DFT-PBEsol predicts that the (100) TiIrO4 surface (Cmmm) (6.4 Å film) has a work function of 5.7 eV.

DFT (r2SCAN) gives the (001) ZrNi4As2 surface (P42/mnm) (7.4 Å film) a work function of 4.6 eV.

DFT-PBEsol gives the (010) IrIn2 surface (Fddd) (7.5 Å film) a work function of 4.4 eV.

vdW-DF-cx predicts that the (11-20) α-molybdenum diboride surface (P6/mmm) (10.6 Å film) has a work function of 5.4 eV.

DFT-PBEsol gives a (111)-cut slab of nickel disilicide (about 9 Å thick) a work function of 4.5 eV.

RPBE gives the (001) WMo2Si6 surface (C222) (13.2 Å film) a work function of 4.2 eV.

DFT-PBE gives the (001) rocksalt cadmium monoxide surface (11.8 Å film) (remark: doubtful) a work function of 4.9 eV.

DFT-PBE predicts that the (11-20) surface of MnVN2 (R-3m) (4.3 Å film) has a work function of 4.2 eV.

DFT-PBEsol predicts that the (100) surface of YFe2Si2 (I4/mmm) (5.9 Å film) (remark: doubtful) has a work function of 4.4 eV.

AM05 predicts that the (110) L10 iron palladium surface (3.8 Å film) has a work function of 4.4 eV.

optB88-vdW gives the (100) MnP-type palladium monogermanide surface (8.6 Å film) a work function of 4.6 eV.

DFT (r2SCAN) predicts that the (11-20) surface of NbVCO (R3m) (7.6 Å film) has a work function of 3.7 eV.

DFT-PBE gives the (11-20) surface of W2CSi (P-6m2) (5.9 Å film) a work function of 4.3 eV.

DFT (LDA) gives the (100) TiNiSi2 surface (Pmmn) (3.8 Å film) a work function of 4.9 eV.

optB88-vdW predicts that the (110) MoGeSi surface (I4mm) (4.6 Å film) has a work function of 4.4 eV.

PW91 gives the (110) TiRu2Cu surface (P4/mmm) (6.5 Å film) a work function of 4.8 eV.

vdW-DF-cx gives the (11-20) surface of ZrTiN2 (P-6m2) (7.6 Å film) a work function of 3.1 eV.

DFT (r2SCAN) predicts that the (10-10) C14 HfCr2 surface (8.6 Å film) has a work function of 3.6 eV.

vdW-DF-C09 gives the (10-10) surface of L11 PtCu (R-3m) (6.3 Å film) a work function of 5.3 eV.

DFT-PBEsol predicts that the (110) CoNi3B2 surface (Fmm2) (3.6 Å film) has a work function of 4.8 eV.

DFT-PBE gives the (111) nickel diarsenide surface (Fm-3m) (10.2 Å film) a work function of 4.8 eV.

r2SCAN+rVV10 predicts that the (100) orthorhombic ruthenium diboride surface (4.3 Å film) has a work function of 5.0 eV.

optB86b-vdW predicts that a two-dimensional structure of Td-tungsten(IV) selenide (1 layer) has a work function of 5.1 eV. In experiments on WSe2 (P63/mmc), the work function is 3.95 eV (monolayer, film, UPS).

DFT (LDA) gives a two-dimensional structure of WMoTe4 (Pmn21) (4 layers) a work function of 4.6 eV.

PBE+D3(BJ) predicts that a sheet of NbSSe (P63mc) (1 layer) (remark: doubtful) has a work function of 5.8 eV.

PBE+D3(BJ) predicts that a two-dimensional structure of Hf2Te3S3 (Pm) (3 layers) has a work function of 4.8 eV.

revPBE predicts that the (001) β-cobalt metal surface (6.9 Å film) has a work function of 4.1 eV. When Co (fcc, Fm-3m) is measured, the work function is 5 eV.

DFT (r2SCAN) predicts that the (001) surface of ThPd (Pnma) (14.5 Å film) has a work function of 3.0 eV.

DFT-PBEsol gives the (100) NbPSe surface (Immm) (3.4 Å film) a work function of 4.3 eV.

DFT-PBEsol predicts that the (010) Nb2WVO8 surface (Cmm2) (3.4 Å film) (remark: not the ground state) has a work function of 5.0 eV.

DFT-PBEsol predicts that the (010) surface of VSn2 (Fddd) (4.7 Å film) has a work function of 4.3 eV.

DFT-PBEsol gives the (010) Y3Ru surface (Pnma) (4.5 Å film) a work function of 2.8 eV.